Computed values

Fe2O3 [Cmc2_1] by r2SCAN+U -> volume 10.7 Å³/atom; vs experiment: Fe2O3 (R-3c): volume = 10.09 Å³/atom (diffraction)
ZrNi2 [Fd-3m] by r²SCAN -> volume 13.8 Å³/atom; vs experiment: volume = 13.84 Å³/atom (diffraction)